Simulation summary

silver(II) hexafluoroantimonate (P-1), ultrathin sheet, 2 layers
functional: r2SCAN+D3(BJ)
workfunction: 9.9 eV

Cd5STeSe3 (Cm)
functional: GGA-PBEsol
E_f: -0.4 eV/atom

chalcopyrite zinc silicon arsenide, substitutional nickel on the silicon site (Ni_Si), 1 in 10
functional: r2SCAN meta-GGA
computed maximum bandgap in the neighbourhood of the Fermi energy: 0.975 eV
computed HOMO-LUMO gap: 0.000 eV
experimental value: undoped ZnSiAs2 (I-42d): band gap = 1.7 eV

YAuSi(11-20) slab (P6_3mc), 4.3 Å film
functional: GGA-PBEsol
surface energy γ: 1.5 J/m²

Cs2RbNbOF5 (I4mm), (100) surface, 6.6 Å film
functional: GGA-PBEsol
remark: doubtful: the average over energy may be far from the value at the Fermi level itself, and can even change the other way
DOS near EF (about ±0.2 eV): 0.731 states/eV per atom

Na2LaSbTe2S2 (P2/m)
functional: GGA-PBEsol
remark: doubtful: the cell and its end members may not have kept one structure
energy of mixing ΔE_mix (reference states: Na2LaSbTe4 and Na2LaSbS4, both in space group P2/m): 22.84 meV per atom

La2Ru3Ni (R-3m), neutral Ru-on-La antisite, 24-atom cell, from the pure elements
functional: PET-OMat-S (machine-learned potential)
E_form: 2.7 eV

Ga2Al3PAs4(010) slab (Imm2), 8.0 Å film
functional: PET-MAD-S 1.6 (machine-learned potential)
surface energy γ: 0.8 J/m²

ordered ZnS0.75Se0.25 (R3m), substitutional mercury on the zinc site (Hg_Zn) (site 3 of 4), 1 in 16
functional: GGA-PBEsol
ΔE_sub: 1.4 eV

Co3Cu3Sn2 (Pmmm)
functional: HISS
remark: doubtful
net spin moment: 0.6 μ_B/atom

Cu3InSe4(100) slab (I-42m), 14.0 Å film
functional: DFT-LDA
workfunction: 5.1 eV

Nb3Mo3CoAl (R3), neutral niobium vacancy (V_Nb), 32-atom cell
functional: HSE06 hybrid DFT
DOS near EF (about ±0.4 eV): 0.627 states/eV per atom
spin polarization near the Fermi level: 9.21 %
net magnetic moment of the simulation cell (spin only): 9.962 μB
largest local spin magnetic moment μ_spin: 2.260 μB

NbW3S7Se (Cm), neutral interstitial sulfur (S_i), 24-atom cell, from the pure elements
functional: DFT-LDA
remark: doubtful: it includes the strain energy of another functional's geometry
E_form: 1.8 eV

ordered CdS0.75Se0.25 (R3m)
functional: DFT-LDA
computed maximum bandgap in the neighbourhood of the Fermi energy: 0.401 eV
computed HOMO-LUMO gap: 0.401 eV

SrAl12 (C2/m), substitutional zinc on the aluminum site (Zn_Al) (site 3 of 3), 1 in 24
functional: GGA-PBEsol
DOS near EF (about ±0.4 eV): 0.417 states/eV per atom

LN-type zinc metatitanate
functional: evGW0@r2SCAN
computed maximum bandgap in the neighbourhood of the Fermi energy: 5.451 eV
computed HOMO-LUMO gap: 5.451 eV
experimental value: ZnTiO3 (R-3): band gap = 3.1 eV

LuSeO3F(010) slab (P2_1/m), 3.4 Å film
functional: HISS
computed smallest direct gap: 6.420 eV

Pb3CdSSe3, neutral antisite lead on the cadmium sublattice (Pb_Cd) in a sheet, 32-atom cell
functional: DFT-LDA
remark: doubtful
valence band maximum below the vacuum level: 4.9 eV

Fe4CoGa (P4/mmm)
functional: PET-OMat-S (machine-learned potential)
remark: without LO-TO splitting
highest Γ-point phonon frequency: 280 1/cm

Heusler ScAu2Al(110) slab, 4.6 Å film
functional: GGA-PBEsol
workfunction: 4.1 eV

PdNi3In6 (P3m1)
functional: SevenNet-0 (machine-learned potential)
volume: 19 Å³ per atom

W5Ag2(110) slab (C2/m), 13.1 Å film
functional: r2SCAN+SOC
workfunction: 4.6 eV

Cs2Ag2ZrS3Se (P1), neutral oxygen at an interstitial site (O_i), 36-atom cell, from the pure elements
functional: r2SCAN+D3(BJ)
remark: doubtful: it includes the strain energy of another functional's geometry
E_form: -1.1 eV

BiAs3 (R-3m), neutral bismuth vacancy (V_Bi), 32-atom cell, As-rich
functional: r2SCAN meta-GGA
remark: doubtful: it relaxed to a cell whose proportions differ from the given one's by over 8%
E_form: 1.4 eV